Task: estimate the DFT (PBEsol) result for HgMg3STe3 [P3m1] (remark: doubtful).
Answer: average high-frequency dielectric constant 7.287 and isotropically averaged refractive index n(λ → ∞) 2.700

Measurements on TeO2 (P41212) find an electronic permittivity of 5.38 (alpha, tetragonal paratellurite, single crystal, along c, 300 K, FT-IR reflectance), a refractive index of 2.26 (at 633 nm) and a size of the birefringence of 0.16 (paratellurite, single crystal, at 589 nm).
Q: What does DFT-LDA give for alpha-TeO2 [P41212]?
A: The average high-frequency dielectric constant is 5.475, the isotropically averaged refractive index n(λ → ∞) is 2.340 and the refractive index difference n_e − n_o is 0.162.

Q: What does r²SCAN+D3(BJ) give for ordered Ga₀.₂₅Al₀.₇₅P [P3m1] (with the lattice vectors of GaAl₃As₄)?
A: The average high-frequency dielectric constant is 8.144 and the isotropically averaged refractive index n(λ → ∞) is 2.854.

Measurements on ZnO (P63mc) find an electronic permittivity of 3.7. Measurements on ZnO (wurtzite, P63mc) find a refractive index of 2.029 (300 K, one of two principal indices).
Task: estimate the r²SCAN+D3(BJ)-ATM result for ZnO [I4/m].
Answer: average high-frequency dielectric constant 3.697 and isotropically averaged refractive index n(λ → ∞) 1.923

Q: What does r²SCAN+D4 give for Zn₂Al₃GaO₈ [R3̄m]?
A: The average high-frequency dielectric constant is 3.364, the isotropically averaged refractive index n(λ → ∞) is 1.834 and the refractive index difference n_e − n_o is 0.028.

Q: What does DFT (PBEsol) give for ordered Ga₀.₈Al₀.₂P [Imm2]?
A: The average high-frequency dielectric constant is 10.12 and the isotropically averaged refractive index n(λ → ∞) is 3.181.

Task: estimate the r2SCAN meta-GGA result for Cd₄Al₂PNO₄ [Cm] (remark: doubtful).
Answer: average high-frequency dielectric constant 5.946 and isotropically averaged refractive index n(λ → ∞) 2.438

Q: What does r2SCAN meta-GGA give for Na₂AgAsSe₄ [I4̄] (remark: doubtful)?
A: The average high-frequency dielectric constant is 6.336 and the isotropically averaged refractive index n(λ → ∞) is 2.517.

Q: What does r2SCAN meta-GGA give for RbK₃Na₄S₄ [I4mm]?
A: The average high-frequency dielectric constant is 3.259, the isotropically averaged refractive index n(λ → ∞) is 1.805 and the refractive index difference n_e − n_o is 0.007.

Q: What does r2SCAN meta-GGA give for CdZn5S4Te2 [Cm] (remark: doubtful)?
A: The average high-frequency dielectric constant is 6.255 and the isotropically averaged refractive index n(λ → ∞) is 2.501.

Task: estimate the r²SCAN+D4 result for ordered Cs₀.₄Rb₀.₆H [C2/m].
Answer: average high-frequency dielectric constant 2.724 and isotropically averaged refractive index n(λ → ∞) 1.651

Task: estimate the DFT (PBEsol) result for ZrSn₇O₁₆ [P1] (remark: doubtful: the cell isn't fully relaxed).
Answer: average high-frequency dielectric constant 5.540 and isotropically averaged refractive index n(λ → ∞) 2.354

Task: estimate the r2SCAN meta-GGA result for CdSnO₃ [C2/m].
Answer: average high-frequency dielectric constant 4.357 and isotropically averaged refractive index n(λ → ∞) 2.087

Q: What does DFT (PBEsol) give for LiAgS [Pmn2₁] (remark: doubtful)?
A: The average high-frequency dielectric constant is 6.599 and the isotropically averaged refractive index n(λ → ∞) is 2.569.

Q: What does DFT (PBEsol) give for ordered Mg₀.₅Hg₀.₅S [Pmc2₁] (remark: doubtful)?
A: The average high-frequency dielectric constant is 6.253 and the isotropically averaged refractive index n(λ → ∞) is 2.501.

When SrTiO3 (Pm-3m) is measured, the refractive index is 2.49 (average index, visible). When SrTiO3 (cubic perovskite, Pm-3m) is measured, the electronic permittivity is 5.1 (single crystal, ellipsometry). When SrTiO3 (phase not stated) is measured, the size of the birefringence is 0.0024 (single crystal, fully 18O-substituted, approximate low-temperature maximum, under 1.40 kV/cm along [110], rotating analyzer).
Task: estimate the r²SCAN+D3(BJ)-ATM result for SrTiO3 [R-3].
Answer: average high-frequency dielectric constant 4.303, isotropically averaged refractive index n(λ → ∞) 2.074 and refractive index difference n_e − n_o -0.199

Q: What does DFT (PBEsol) give for Ag₃NbS₄ [I4̄3m] (remark: doubtful)?
A: The average high-frequency dielectric constant is 13.69 and the isotropically averaged refractive index n(λ → ∞) is 3.699.

Q: What does DFT-LDA give for RbCdYBr₆ [P312]?
A: The average high-frequency dielectric constant is 3.192, the isotropically averaged refractive index n(λ → ∞) is 1.787 and the refractive index difference n_e − n_o is -0.151.

Q: What does r2SCAN meta-GGA give for Ga2Al2P3As [Fmm2]?
A: The average high-frequency dielectric constant is 8.653 and the isotropically averaged refractive index n(λ → ∞) is 2.942.

Task: estimate the EV93 result for InBN₂ [P4̄m2] (remark: doubtful).
Answer: average high-frequency dielectric constant 7.682 and isotropically averaged refractive index n(λ → ∞) 2.772

Task: estimate the N12 result for BiPSe₂I₂ [Pm] (remark: doubtful).
Answer: average high-frequency dielectric constant 11.15 and isotropically averaged refractive index n(λ → ∞) 3.339

Q: What does DFT (PBEsol) give for RbKAuP [Ama2] (remark: doubtful)?
A: The average high-frequency dielectric constant is 6.961 and the isotropically averaged refractive index n(λ → ∞) is 2.638.

In the lab, AgAlS2 (I-42d) shows a refractive index of 2.3 (chalcopyrite).
Q: What does PBEsol+D3(BJ) give for chalcopyrite AgAlS₂?
A: The average high-frequency dielectric constant is 6.195, the isotropically averaged refractive index n(λ → ∞) is 2.489 and the refractive index difference n_e − n_o is -0.076.

Q: What does r²SCAN+D3(BJ) give for Mg₃CdSSeTe₂ [Cm] (at 1 GPa)?
A: The average high-frequency dielectric constant is 5.043 and the isotropically averaged refractive index n(λ → ∞) is 2.246.

Task: estimate the r2SCAN meta-GGA result for RbNaLiH₃ [Imm2].
Answer: average high-frequency dielectric constant 2.913 and isotropically averaged refractive index n(λ → ∞) 1.707

Task: estimate the r²SCAN+D3(BJ)-ATM result for CsK2Ag3Sb2 [R-3m] (on the lattice of RbK2Ag3Sb2).
Answer: average high-frequency dielectric constant 7.694 and isotropically averaged refractive index n(λ → ∞) 2.774

Task: estimate the DFT-LDA result for Sr₂CdI₆ [P3̄1m].
Answer: average high-frequency dielectric constant 4.317, isotropically averaged refractive index n(λ → ∞) 2.078 and refractive index difference n_e − n_o -0.090

Q: What does r²SCAN+D3(BJ)-ATM give for KHI2 [I4/mcm]?
A: The average high-frequency dielectric constant is 3.325, the isotropically averaged refractive index n(λ → ∞) is 1.823 and the refractive index difference n_e − n_o is -0.267.

Q: What does r2SCAN meta-GGA give for RbKAu₂Se₂ [Amm2]?
A: The average high-frequency dielectric constant is 4.484 and the isotropically averaged refractive index n(λ → ∞) is 2.118.

Task: estimate the r2SCAN meta-GGA result for Sr₃Ca₃GeS₈ [R3̄m] (remark: doubtful).
Answer: average high-frequency dielectric constant 4.694 and isotropically averaged refractive index n(λ → ∞) 2.167

Q: What does N12 give for Li₂SOH₂ [Pmn2₁]?
A: The average high-frequency dielectric constant is 2.947 and the isotropically averaged refractive index n(λ → ∞) is 1.717.

Task: estimate the r²SCAN+D3(BJ) result for Li₂CdSnS₄ [I4̄2m] ((001) plane strained biaxially by +3%, remaining dimensions unchanged).
Answer: average high-frequency dielectric constant 4.644, isotropically averaged refractive index n(λ → ∞) 2.155 and refractive index difference n_e − n_o -0.120